DFT results

* Hg8Sb3O4F15 (space group P-1): r2SCAN average volume per atom 18 Å³ per atom
* Ga-III (space group I4/mmm, #139), spin-unpolarized: r2SCAN average volume per atom 18 Å³ per atom; vs experimental value: Ga (Cmcm): volume 18.63 Å³/atom (220 K, diffraction)
* Pb3IF5 (space group P-6m2, #187): r2SCAN calculated lowest direct bandgap 3.48 eV
* MgHBr (space group R-3m): r2SCAN density ρ 3.12 g/cc, ΔE vs. competing phases 90 meV per atom, cohesive energy 2.69 eV atom⁻¹
* AgSnSb3Te3 (space group R3m, #160), wavelength: 633, thickness: 10: r2SCAN, for the best-conducting or the mean polarisation (remark: above a zero of ε1 at 0.19 eV that is too damped to count) energy ħω_pl of the lowest plasma resonance (highest-conductivity or mean polarisation) 15.95 eV
* Ti2SiN (space group P63/mmc, #194): r2SCAN E_f -1.3 eV atom⁻¹
* Si3P2 (space group P21/m, #11): r2SCAN heavier-carrier mean m* 0.67 m0
* CaPdCd2 (space group Cmcm, #63): r2SCAN net magnetization 0.0 μB/atom
* PdPtTe4 (space group P2/m): r2SCAN+rVV10 hyperbolic window width ΔE 0.00 eV, chroma 2, CIE 1976 lightness (L*) 87, a* (+ red, − green) -1, CIE 1976 colour parameter b* 2, minimum principal-axis plasma energy ħω_p,min 4.11 eV
* Al2Se3 (space group Cc, #9): HSE06 calculated lowest direct bandgap 2.92 eV; vs experimental value: band gap 3.1 eV
* Zr2Pd (space group I4/mcm, #140), wavelength: 633, thickness: 10: PBEsol, from the optical spectrum plasma frequency of the conduction electrons 3.25 eV
* Sr2PdAg3 (space group Cm, #8): phonons alone in PBEsol, at 300 K electron mean free path at 300 K 16.8 nm
* Li4Pd2HF (space group P3m1, #156): r2SCAN density ρ 4.98 g/cc, ΔE vs. competing phases 27 meV per atom, cohesive energy 3.31 eV atom⁻¹, total DOS at the Fermi energy 0.12 per eV per atom
* ScNb2AlC2 (space group P63/mmc, #194): r2SCAN E_f -0.7 eV atom⁻¹
* MgHfSb (space group I4/mmm): anisotropic Eliashberg theory in PBEsol Tc (aniso. Eliashberg) 0.0 K
* Zr2PI2 (space group P-3m1): r2SCAN+rVV10 density ρ 5.83 g/cc, cohesive energy 5.03 eV atom⁻¹, total DOS at the Fermi energy 0.233 per eV per atom
* Li2SeI6 (space group C2/m, #12): r2SCAN+rVV10 frequency of the lowest-lying optic mode at the zone centre 24 cm^-1, highest phonon frequency at Γ with the non-analytical term correction 327 cm^-1
* Te2IBr (space group C2/m): r2SCAN CBM effective mass 0.37 m0
* La3Ge2Br3 (space group C2/m, #12): r2SCAN+rVV10 highest plasma frequency ωp in any direction 2.94 eV, plasma frequency ratio (largest/intermediate) 4.0
* SrCaPt (space group F-43m, #216): PBEsol average volume per atom 30 Å³ per atom
* ScCoAl4Si (space group P4/mmm, #123): PBEsol net magnetization 0.0 μB/atom
* Zn2P2S6 (space group C2/m, #12): optB86b-vdW net magnetization 0.0 μB/atom
* ZrIrGe (space group P-62m, #189): PBEsol, harmonic lowest non-acoustic phonon frequency at Γ using the PBEsol functional (negative values denote imaginary modes) 101 cm^-1, highest Γ-point phonon frequency without LO-TO splitting (PBEsol) 242 cm^-1, minimum phonon wavenumber over wave vectors that double the unit cell (DFT-PBEsol, negative when imaginary) -84 cm^-1, GGA-PBEsol frequency of the leading phonon instability (negative, 0 if absent) -84 cm^-1, upper edge of the PBEsol phonon spectrum 251 cm^-1
* MoRu2B5 (space group P-6m2, #187): r2SCAN E_f -0.3 eV atom⁻¹
* BaRe2O8 (space group P-3m1, #164): HSE06 calculated band gap Eg 5.6 eV
* chalcopyrite BeCN2: r2SCAN+rVV10 density ρ 3.35 g/cc, cohesive energy 5.83 eV atom⁻¹
* BPS4 (space group I222): HSE06 calculated lowest direct bandgap 3.27 eV; vs experimental value: BPS4 (alloy, Ibam): band gap 3.3 eV (UV-vis-NIR spectroscopy)
* GaGeS (space group R-3m): r2SCAN+rVV10 net magnetization 0.0 μB/atom
* CuZnScF6 (space group R3): r2SCAN net magnetization 0.0 μB/atom
* A15 Nb3Pt: r2SCAN net magnetization 0.0 μB/atom
* CaMgAg2 (space group Fm-3m, #225): PBEsol average volume per atom 21 Å³ per atom
* TaCN3 (space group R-3c): HSE06 average volume per atom 10 Å³ per atom